Computed values

Compound & Space group & System & Functional & Remark & Result & observed \\
\hline
PdTiZr & P4/mmm & - & r2SCAN+D3(BJ)-ATM & - & average volume per atom 17.8 A^3/atom & - \\
NaICl2 & P63/mmc & (10-10) surface, 3.8 Å film & vdW-DF3-opt2 & doubtful: it includes the strain energy of another functional's geometry & γ_surf 0.15 J/m2 & - \\
SrNbO3 & R-3c & (11-20) surface, 8.5 Å film & DFT (PBEsol) & - & near-Fermi-level density of states (DOS, window half-width ≈ 0.2 eV) 0.386 states/eV per atom & - \\
Al2CuIr2MnZr2 & P-4m2 & Ag on the Ir site (site 1 of 2), substituted fraction x = 1/8 & SG4 & - & near-Fermi-level density of states (DOS, window half-width ≈ 0.4 eV) 0.555 states/eV per atom & - \\
(110) Ba2Bi2Mg surface & Cmc21 & 19.2 Å thick layer & DFT-LDA & - & computed band gap 0.55 eV & - \\
CsLaTe2 & P63/mmc & neutral Te-site vacancy, 32-atom supercell, referenced to the pure elements & r2SCAN+D4 & - & E_form 4.50 eV & - \\
Hf3ZrS7Se & Pm & neutral S vacancy (site 4 of 7), 24-atom cell, from the pure elements & r2SCAN+D3(BJ) & - & E_form 4.66 eV & - \\
C6Si5W & P2 & N on the C site (next to 3 Si and 1 W), substituted fraction x = 1/12 & r2SCAN+SOC & - & near-Fermi-level density of states (DOS, window half-width ≈ 0.4 eV) 0.386 states/eV per atom & - \\
(110) AgGa2Pd8 surface & C2/m & 7.6 Å thick layer & DFT (PBEsol) & - & near-Fermi-level density of states (DOS, window half-width ≈ 0.2 eV) 0.537 states/eV per atom & - \\
tantalum monoarsenide (TaAs) & I41md & W on the As site, substituted fraction x = 1/18 & HSE06 hybrid DFT & - & ΔE_sub 4.76 eV & - \\
(001) BiNiSe surface & P213 & 12.3 Å thick layer & r2SCAN meta-GGA & - & near-Fermi-level density of states (DOS, window half-width ≈ 0.2 eV) 0.499 states/eV per atom & - \\
AlIn2Sc3 & P4/mmm & neutral Sc-on-In antisite, 24-atom supercell, referenced to the pure elements & HSE06 hybrid DFT & doubtful: it includes the strain energy of another functional's geometry & E_form 0.83 eV & - \\
CuAl2-type NiTa2 & - & Bi on the Ta site, substituted fraction x = 1/16 & PET-OMat-S (machine-learned potential) & - & ΔE_sub 1.63 eV & - \\
As4BaMg2Sr2 & C2/m & - & DFT (PBEsol) & - & average volume per atom 27.0 A^3/atom & - \\
LaPdGa & P-6m2 & neutral Pd interstitial, 36-atom cell & HSE12s & - & near-Fermi-level density of states (DOS, window half-width ≈ 0.4 eV) 0.621 states/eV per atom & - \\
(10-10) Co2Fe7 surface & P-3m1 & 6.9 Å thick layer & DFT-LDA & doubtful: it includes the strain energy of another functional's geometry & γ_surf 3.79 J/m2 & - \\
Hf2Ni3CuAl2 & P3m1 & Fe substituting for Ni (next to 3 Al, 1 Cu, 4 Hf and 3 Ni), 16.7% Fe & r2SCAN+SOC & - & near-Fermi-level density of states (DOS, window half-width ≈ 0.4 eV) 0.527 states/eV per atom & - \\
(100) Au4Cu3InSn4 surface & C2/m & 19.9 Å thick layer & HSE06 hybrid DFT & - & computed band gap 0.00 eV & - \\
(001) AuPtTi surface & P4/nmm & 8.5 Å thick layer & PET-OMat-S (machine-learned potential) & - & γ_surf 1.47 J/m2 & - \\
1T-PtS2 & P-3m1 & - & HSE06 hybrid DFT & - & computed largest E_g near the Fermi energy 0.972 eV; computed energy gap between occupied and unoccupied states 0.972 eV & band gap = 0.7 eV (powder, quoted from Hulliger) \\
Sb3ZnZr5 & P63/mcm & - & v2-sregTM & - & near-Fermi-level density of states (DOS, window half-width ≈ 0.4 eV) 0.521 states/eV per atom & - \\
Cu2Ti3W & P4/mmm & Pd on the Cu site, with 25% palladium & HLE17 & - & near-Fermi-level density of states (DOS, window half-width ≈ 0.4 eV) 1.184 states/eV per atom & - \\
Ti4Co3Pd & R-3m & - & r2SCAN meta-GGA & - & magnetic moment per atom 0.27 μ_B/atom & - \\
Ge3LaPt & P2/m & Al on the Ge site (site 2 of 3), with 16.7% aluminum & OFR2 & doubtful: the cell isn't fully relaxed & near-Fermi-level density of states (DOS, window half-width ≈ 0.4 eV) 0.383 states/eV per atom & - \\